Calculated properties

According to r2SCAN0, triclinic Ca2NiTe4O10Cl2 (space group P-1, #2) has a calculated widest gap near the Fermi level of 5.681 eV, a calculated gap between filled and empty levels of 5.681 eV and a largest spin moment on one atom of 1.762 μB. According to GGA-PBEsol, the (001) facet of monoclinic dibismuth tetroxide (BiO2) (space group C2/c, #15) (thickness t = 11.9 Å) has a work function of 6.4 eV. At the DFT-LDA level, Ag2In2STe2Se (space group C2) (remark: doubtful: it includes the strain energy of another functional's geometry) shows an energy of mixing from Ag2In2STe3 and Ag2In2SSe3 in the C2 structure of 11.43 meV/atom. According to LC-ωPBE, AgGaTeSe (space group I212121) has a volume of 26 Å³/atom. According to GGA-PBEsol, a neutral Te vacancy in K2BeGeTe4 (space group I-4) (32-atom cell, from the pure elements) has a formation energy of 1.1 eV. At the GGA-PBEsol level, the (010) facet of orthorhombic Mn2Fe3Al3 (space group Immm, #71) (thickness t = 9.9 Å) (remark: doubtful) shows a net magnetic moment of 0.3 μB/atom. At the HSE level, Fe substituting for Cd in chalcopyrite CdGeP2 (space group I-42d) (1 in 8) shows a lattice constant a of 5.737 Å, a lattice constant c of 10.80 Å, a mean distance from the doped site to its 4 nearest neighbours of 2.442 Å and a change in volume per atom of -1.266 %. According to HSE03, lead at the ruthenium position in tetragonal RuAl2 (space group I4/mmm, #139) (Pb doping level: 6.25%) has a calculated widest gap near the Fermi level of 0.226 eV and a calculated gap between filled and empty levels of 0.000 eV. Experimentally, undoped RuAl2 (Fddd) has a band gap of 0.3 eV (polycrystal, 95% dense, Arrhenius fit of resistivity above 500 K). According to HSE, In8Ga4Sb5P7 (space group C2) (remark: doubtful: it includes the strain energy of another functional's geometry) has an energy of mixing from In2GaP3 and In2GaSb3 in the P-4m2 structure of 50.94 meV/atom. At the GGA-PBEsol level, nitrogen at the sulfur position in monoclinic strontium disulfide (SrS2) (space group C2/c, #15) (1 in every 16 substituted) shows a net spin moment of the cell of 1 μB and a largest spin moment on one atom of 0.401 μB. At the r²SCAN level, the (010) facet of orthorhombic TaW3 (space group Immm, #71) (thickness t = 4.5 Å) shows a work function of 4.6 eV. At the r2SCAN+SOC level, the (100) facet of orthorhombic SrIrO3 (thickness t = 11.2 Å) (remark: doubtful: the cells may differ in a second way, such as a distortion that only some of them made, so their differences needn't come from the stated change) shows a density of states within about 0.2 eV of the Fermi level of 0.657 states/eV per atom.